{"formula": "B1 Cd1 Cl2 K1 O3 Zn1", "sg": "R3", "case": "at 0.5 GPa", "xc": "HSE", "a [Å]": 5.087, "c-axis length [Å]": 27.14, "calculated density [g/cm3]": 2.840, "mean nearest-neighbour distance [Å]": 1.947, "avg. NN distance at the K site (6 neighbors) [Å]": 3.221}
{"formula": "Au1 Pt5", "sg": "P4/mmm", "xc": "r²SCAN", "calculated density [g/cm3]": 20.74, "mean nearest-neighbour distance [Å]": 2.780, "a [Å]": 2.801, "c-axis length [Å]": 11.96, "avg. NN distance at the Au site (12 neighbors) [Å]": 2.852}
{"formula": "Ba1 O2 Zn1", "sg": "P3121", "xc": "r²SCAN", "directionally averaged hole effective mass (harmonic mean) [m₀]": 2.080}
{"formula": "Ni4 Rh1", "sg": "I4/m", "xc": "SevenNet-l3i5 (machine-learned potential)", "ΔE_f [eV per atom]": 0.03}
{"formula": "Mn2HfTeO8", "sg": "Cmmm", "xc": "MS-PBEl", "ΔE_f [eV per atom]": -1.89}
{"formula": "Ca3 Ni4 Sr1", "sg": "P3m1", "xc": "r²SCAN+rVV10", "near-Fermi-level density of states (DOS, window half-width ≈ 0.2 eV) [states/eV per atom]": 0.647, "spin polarization near E_F [%]": 17.65, "largest single-site spin moment (m_max) [μ_B]": 0.185}
{"formula": "simple cubic Sb", "xc": "DFT-LDA", "compression modulus [GPa]": 65, "experiment": "Sb (R-3m): bulk modulus 40.4 GPa (piston-cylinder compression)"}
{"formula": "CH5NO2", "sg": "Pc", "case": "at 2 GPa", "xc": "rVV10", "volume per atom [Å^3/atom]": 7.9}
{"formula": "As1 Li1 Mn1", "sg": "P4/nmm", "case": "+1% biaxial strain in the (100) plane, other dimensions held", "xc": "DFT-LDA", "largest single-site spin moment (m_max) [μ_B]": 3.562, "experiment": "unstrained As1 Li1 Mn1 (tetragonal, antiferromagnetic, P4/nmm): ordered moment 3.72 μB (for Mn, 1.6 K, neutron powder diffraction)"}
{"formula": "CIN", "sg": "R3m", "xc": "r²SCAN+D3(BJ)-ATM+SOC", "directionally averaged hole effective mass (harmonic mean) [m₀]": 1.563}
{"formula": "Sc2Cu2S5", "sg": "P42/m", "xc": "HSEsol", "calculated energy gap [eV]": 0.00}
{"formula": "Bi2 Cd1 Sn1", "sg": "Fm-3m", "case": "at 1.5 GPa", "xc": "DFT-LDA", "near-Fermi-level density of states (DOS, window half-width ≈ 0.2 eV) [states/eV per atom]": 0.567, "average v_F [10⁵ m/s]": 8.835}
{"formula": "Pb3GeO5", "sg": "P-43m", "xc": "GGA-PBEsol", "calculated direct band gap [eV]": 1.661}
{"formula": "Co2 Ga3 Mn1", "sg": "P4/mmm", "xc": "BEEF-vdW", "near-Fermi-level density of states (DOS, window half-width ≈ 0.2 eV) [states/eV per atom]": 0.425, "spin polarization near E_F [%]": -6.57, "largest single-site spin moment (m_max) [μ_B]": 2.376}
{"formula": "Ca1 I6 Rb1 Sb1", "sg": "P312", "xc": "PET-MAD-S 1.6 (machine-learned potential)", "ΔE_f [eV per atom]": -1.33}
{"formula": "Pt4 Si4 Ti1 Zr2", "sg": "Immm", "case": "+1.2% uniaxial strain along [010]", "xc": "r²SCAN", "near-Fermi-level density of states (DOS, window half-width ≈ 0.4 eV) [states/eV per atom]": 0.340, "E_strained − E_unstrained [meV atom⁻¹]": 1.676, "applied uniaxial stress (σ > 0 for tension) [GPa]": 2.821}
{"formula": "Bi2 In1 Mg1 Mn4 Pd8", "sg": "C2/m", "xc": "GGA-PBEsol", "ΔE_f [eV per atom]": -0.24}
{"formula": "B3 In4 P7", "sg": "Imm2", "xc": "PET-MAD-S 1.6 (machine-learned potential)", "Hill-averaged shear modulus G_H [GPa]": 54.81, "E_Hill [GPa]": 137.7, "Poisson's ratio (Voigt–Reuss–Hill average)": 0.256, "Vickers hardness predicted by an empirical model [GPa]": 8.276, "aggregate compressional wave velocity V_P [km s⁻¹]": 6.095, "S-wave velocity of the polycrystalline material [km s⁻¹]": 3.490}
{"formula": "Ge1 Si1 Sn2 V12", "sg": "Fm-3", "xc": "vdW-DF2", "volume per atom [Å^3/atom]": 15.1}
{"formula": "S1 Se1 W1", "sg": "P-6m2", "case": "P-6m2 order with 7% unlike pairs", "xc": "r²SCAN+D3(BJ)", "calculated density [g/cm3]": 8.498, "mean nearest-neighbour distance [Å]": 2.459, "a [Å]": 3.232, "c-axis length [Å]": 25.48}
{"formula": "VGe2", "sg": "P6222", "case": "+2% biaxial strain in the (0001) plane", "xc": "MACE-MPA-0 (machine-learned potential)", "volume per atom [Å^3/atom]": 15.1}
{"formula": "Cu1 O3 Y1", "sg": "R-3c", "case": "+0.8% biaxial strain in the (0001) plane", "xc": "HSE12s", "calculated energy gap [eV]": 0.00}
{"formula": "Fe1 Ga2 Ti2", "sg": "P4/mbm", "xc": "GGA-PBEsol", "a [Å]": 6.353, "c-axis length [Å]": 3.609, "calculated density [g/cm3]": 6.634, "mean nearest-neighbour distance [Å]": 2.478, "shortest Ga–neighbor distance in the first coordination shell [Å]": 2.455, "largest Ga–ligand distance in the first coordination shell [Å]": 2.662}
{"formula": "Al5 As5 In1 Sb1", "sg": "P3m1", "xc": "HSE", "m_e* [m₀]": 0.18}
{"formula": "La2Ir2Ag", "sg": "Cmmm", "xc": "GGA-PBEsol", "volume per atom [Å^3/atom]": 23.2}
{"formula": "Al1 Ga2 N2 P1", "sg": "Imm2", "case": "+1% biaxial strain in the (010) plane", "xc": "DFT-LDA", "E_strained − E_unstrained [meV atom⁻¹]": 2.379, "mean biaxial stress (tension positive) [GPa]": 2.992}
{"formula": "Sb1 Te2 Tl1", "sg": "R-3m", "xc": "DFT-LDA", "remark": "doubtful: the gap is so narrow that the bands may be crossed or inverted", "calculated direct band gap [eV]": 0.085}
{"formula": "Zr4Pt7Ge6", "sg": "Im-3m", "xc": "GGA-PBEsol", "ΔE_f [eV per atom]": -0.77}
{"formula": "Al5 Lu4 Sc1", "sg": "P4/mmm", "xc": "r²SCAN", "volume per atom [Å^3/atom]": 20.9}
{"formula": "Pb1 Y1 Zn1", "sg": "P63/mmc", "xc": "PET-OMAD-S (machine-learned potential)", "stiffness matrix element C44 [GPa]": 48.33, "Poisson's ratio (Voigt–Reuss–Hill average)": 0.243, "aggregate compressional wave velocity V_P [km s⁻¹]": 3.581, "S-wave velocity of the polycrystalline material [km s⁻¹]": 2.086, "Debye temperature Θ_D from the average sound velocity [K]": 241.1}
{"formula": "Ca2NbN3", "sg": "C2/c", "case": "-1% biaxial strain in the (010) plane", "xc": "HSE", "calculated energy gap [eV]": 3.30}
{"formula": "Au1 Cu1 In2 Si4", "sg": "P3m1", "xc": "BEEF-vdW", "volume per atom [Å^3/atom]": 20.0}